DFT results

| Crystal | Space group | Case | experiment | Theory | Remark | Result |
|---|---|---|---|---|---|---|
| hexagonal AgCu$_7$ | P-6m2, #187 | at 12 GPa | - | DFT-r2SCAN | - | mean atomic volume 12.5 Å³ per atom |
| CsKPdSi2 | P3m1 | on the lattice of CsRbPdSi2 | - | DFT (LDA) | - | compression modulus 20 GPa |
| tetragonal LiNbIrAl | P4$_2$22, #93 | - | - | optPBE-vdW | - | near-Fermi-level density of states (DOS, window half-width ≈ 0.4 eV) 0.531 states/eV per atom; ΔE vs. F-43m order 350.3 meV/atom |
| NiAg7 | I4/mmm | - | - | optB86b-vdW | - | mean atomic volume 16.3 Å³ per atom |
| ZnSnSeTe | P3m1 | on the lattice of CdSnSeTe | - | DFT-HSE06 | - | theoretical energy band gap 0.24 eV |
| tetragonal Hf$_3$VNi$_4$ | P4/mmm, #123 | - | - | MACE-MPA-0 (machine-learned potential) | - | mean atomic volume 15.1 Å³ per atom |
| rhombohedral CoAgCu$_3$ | R3m, #160 | -1% biaxial strain in the (0001) plane | - | DFT-PBEsol | - | magnetization M 0.30 μB per atom |
| tetragonal C$_{24}$H$_{20}$Si | P-42$_1$c, #114 | -1% biaxial strain in the (110) plane | unstrained C24H20Si (P-421c): volume = 10.29 Å³/atom (293 K, diffraction) | r²SCAN+D3(BJ)-ATM | - | mean atomic volume 9.5 Å³ per atom |
| Cu3VSe4 | I-42m | - | - | DFT-r2SCAN | - | formation energy -0.44 eV atom⁻¹ |
| ScPd8 | I4/mmm | - | - | DFT-HSE06 | - | formation energy -0.52 eV atom⁻¹ |
| C2HCl5 | Pnma | +1.6% uniaxial strain along [001] | - | SCAN0 | - | theoretical smallest valence-to-conduction band gap at the same k-point 7.196 eV |
| Cu2GeTe3 | Cc | - | Cu2GeTe3 (phase not stated): formation enthalpy = -92 kJ/mol (298 K, EMF) | DFT-HSE06 | doubtful: it includes the strain energy of another functional's geometry | formation energy -0.19 eV atom⁻¹ |
| tetragonal SrSnO3 | I4/mcm | at 3 GPa | SrSnO3 (orthorhombic perovskite, Pnma) at ambient pressure: band gap = 4.27 eV (indirect) | DFT-HSE06 | - | theoretical energy band gap 3.75 eV |
| orthorhombic Ga$_2$GeO$_5$ | Pnnm, #58 | at 20 GPa | - | DFT-r2SCAN | - | mean atomic volume 11.0 Å³ per atom |
| trigonal NaFeAlH$_6$ | P312, #149 | +0.75% biaxial strain in the (0001) plane | - | DFT-r2SCAN | - | strain energy per atom 0.498 meV/atom; avg. in-plane stress (+ = tension) 1.365 GPa |
| cubic LaHf | Pm-3m, #221 | - | - | DFT-r2SCAN | - | mass density 9.424 g/cc; ⟨d$_{NN}$⟩ 3.312 Å; unit-cell parameter a 3.824 Å; average nearest-neighbor distance at the 8-coordinate Hf site 3.312 Å |
| Mg3Pb4S7 | R-3m | - | - | PET-MAD-S 1.6 (machine-learned potential) | - | compression modulus 64 GPa |
| tetragonal LuScSi | I4/mmm, #139 | -1% biaxial strain in the (001) plane | - | DFT (LDA) | - | near-Fermi-level density of states (DOS, window half-width ≈ 0.2 eV) 1.274 states/eV per atom |
| zircon-type GdVO$_4$ | - | -2.4% uniaxial strain along [001], other dimensions held | - | MVS | - | magnetization M 1.17 μB per atom |
| rhombohedral FeNiF$_6$ | R-3, #148 | - | - | SevenNet-l3i5 (machine-learned potential) | - | elastic tensor component C$_{44}$ 42.10 GPa; ν (Hill average) 0.089; longitudinal sound speed in the polycrystalline material 4.100 km s⁻¹; polycrystalline transverse sound velocity 2.754 km s⁻¹; Θ$_D$ (elastic) 383.4 K |
| cubic Pb$_2$FeH$_6$ | Fm-3m, #225 | - | - | DFT (LDA) | - | directionally averaged hole effective mass (harmonic mean) 0.419 m_e; polycrystalline shear modulus in the Voigt-Reuss-Hill approximation 11.58 GPa; Young's modulus (Voigt–Reuss–Hill average) 32.70 GPa; elastic tensor component C$_{11}$ 107.1 GPa; elastic tensor component C$_{12}$ 39.58 GPa |
| orthorhombic Co$_2$Ag$_3$Cu$_3$ | Amm2, #38 | +3% shear strain between [010] and [001] | - | DFT-HSE06 | - | near-Fermi-level density of states (DOS, window half-width ≈ 0.2 eV) 0.201 states/eV per atom; near-E$_F$ spin polarization 4.44 %; highest spin moment of any atom 2.243 μB |
| keatite (SiO$_2$) | P4$_3$2$_1$2, #96 | +1.2% shear strain between [001] and [110] | unstrained SiO2 (amorphous, fused silica): band gap = 8.9 eV | DFT-HSE06 | - | theoretical energy band gap 7.49 eV |
| rhombohedral La$_2$Co$_{17}$ | R-3m, #166 | - | - | PET-OMat-S (machine-learned potential) | - | compression modulus 124 GPa |
| tetragonal V$_5$RuGe$_2$ | P-4m2, #115 | -2.4% uniaxial strain along [100] | - | DFT-HSE06 | - | near-Fermi-level density of states (DOS, window half-width ≈ 0.2 eV) 0.372 states/eV per atom; strain energy per atom 8.630 meV/atom; uniaxial stress σ (positive in tension) -9.208 GPa |
| monoclinic Ge$_2$H$_{12}$B$_2$N$_2$ | P2$_1$/c, #14 | - | - | r²SCAN+rVV10 | doubtful | cell parameter along the b axis 7.627 Å; lattice parameter c 10.82 Å; lattice parameter β (conventional cell) 113.3 degrees |
| triclinic C$_{12}$H$_{14}$Cl$_4$N$_4$O$_2$Pt | P-1, #2 | at 4.5 GPa | - | r²SCAN+D3(BJ) | - | electron effective mass m* 2.49 m_e |
| orthorhombic Ir$_3$Fe | Cmcm, #63 | -1% biaxial strain in the (001) plane | - | DFT-PBEsol | - | d$_{max}$ from Ir to its first coordination shell 2.712 Å; relative change in the (001) interplanar spacing 0.741 % |
| AlB2-type NbB$_2$ | P6/mmm, #191 | - | Young's modulus = 630 GPa | DFT-PBEsol | - | near-Fermi-level density of states (DOS, window half-width ≈ 0.2 eV) 0.330 states/eV per atom; avg. Fermi velocity v$_F$ 8.349 10⁵ m/s; polycrystalline shear modulus in the Voigt-Reuss-Hill approximation 217.5 GPa; Young's modulus (Voigt–Reuss–Hill average) 526.5 GPa; elastic tensor component C$_{11}$ 614.6 GPa; elastic tensor component C$_{12}$ 130.6 GPa |
| trigonal WTiSi$_2$C$_4$ | P3m1, #156 | P3m1 order with 40% unlike pairs | - | DFT-r2SCAN | doubtful: the average over energy may be far from the value at the Fermi level itself, and can even change the other way | near-Fermi-level density of states (DOS, window half-width ≈ 0.4 eV) 0.251 states/eV per atom |
| TiIrCoCu | F-43m | on the lattice of TiIrCoAl | - | DFT-r2SCAN | - | compression modulus 176 GPa |
| tetragonal Au$_4$Ag$_4$Ge | I4/mmm, #139 | - | - | MACE-MPA-0 (machine-learned potential) | - | polycrystalline shear modulus in the Voigt-Reuss-Hill approximation 17.97 GPa; Young's modulus (Voigt–Reuss–Hill average) 50.72 GPa; elastic tensor component C$_{11}$ 116.8 GPa; elastic tensor component C$_{12}$ 75.58 GPa; elastic tensor component C$_{13}$ 90.44 GPa; elastic tensor component C$_{33}$ 107.0 GPa |